Simulation summary

## V4Ru8Ga3Si (vanadium ruthenium gallium silicide) [Pmmm]
MACE-MPA-0 (machine-learned potential) results
transverse speed of sound in a polycrystal: 3.543 km/s
elastic Debye temperature: 494.0 K

## Hf6NO(10-10) surface [R-3], 8.0 Å film
r2SCAN+D3(BJ) results
work function: 3.24 eV

## ScCu4P2 [P42/mnm]
HISS results
density of states within about 0.4 eV of the Fermi level: 0.180 states/eV per atom

## intermetallic VW2Cr3(110) surface [P4/mmm], 8.4 Å film
HSE06 results
theoretical band gap: 0.00 eV

## Sb2SeTe2 [P-1], arsenic-for-selenium substitution (As(Se)) (3-fold site), 1 in 6
r2SCAN+D3(BJ) results
theoretical widest gap near the Fermi level: 0.242 eV
theoretical gap between filled and empty levels: 0.000 eV
measured: undoped Sb2SeTe2 (alloy, R-3m): band gap = 0.38 eV (4.2 K, infrared transmission)

## intermetallic Sc2IrNiPt2 [C2/m]
r2SCAN results
volume: 16.1 Å³/atom

## intermetallic BaAg2GaSn(100) surface [P4/nmm], 4.7 Å film
PBEsol results
surface energy: 0.72 J/m2

## RuNiGe4 (ruthenium nickel germanide) [I4/mcm], gallium-for-germanium substitution (Ga(Ge)), 12.5% Ga
r2SCAN results
density of states within about 0.4 eV of the Fermi level: 0.391 states/eV per atom

## Sc6InS4 [P21/m], neutral Sc vacancy (6-fold site), 44-atom cell, from the pure elements
PBEsol results
defect formation energy: 1.77 eV

## ordered Ga0.875Al0.125Sb [Cm], cadmium-for-gallium substitution (Cd(Ga)) (site 5 of 7), 1 in 21
r2SCAN results
lattice constant a: 7.533 Å
lattice constant b: 4.350 Å
lattice constant c: 28.51 Å
mean distance from the doped site to its 4 nearest neighbours: 2.760 Å
change in volume per atom: 0.634 %

## MgLaSn [P4/nmm], (100) surface, 4.6 Å film
HISS results
remark: doubtful: it includes the strain energy of another functional's geometry
surface energy: 0.95 J/m2

## Rh2Cu5 [C2/c], (001) surface, 10.0 Å film
r2SCAN results
work function: 4.40 eV

## In2Au2Sn [P-3m1]
r2SCAN results
density of states within about 0.2 eV of the Fermi level: 0.359 states/eV per atom

## CoPd5 [R32], Fe substituting for Co, 1 in 4
HSE06 results
remark: doubtful: it includes the strain energy of another functional's geometry
substitution energy: -0.40 eV

## AgNi3PdSn [R3m]
GAM results
remark: doubtful: the cell and its end members may not have kept one structure
energy of mixing from AgNi4Sn and AgPd4Sn in the F-43m structure: 20.13 meV/atom

## CrIr5 [Amm2], neutral Cr vacancy, 36-atom cell, Cr-rich
r2SCAN results
defect formation energy: 2.27 eV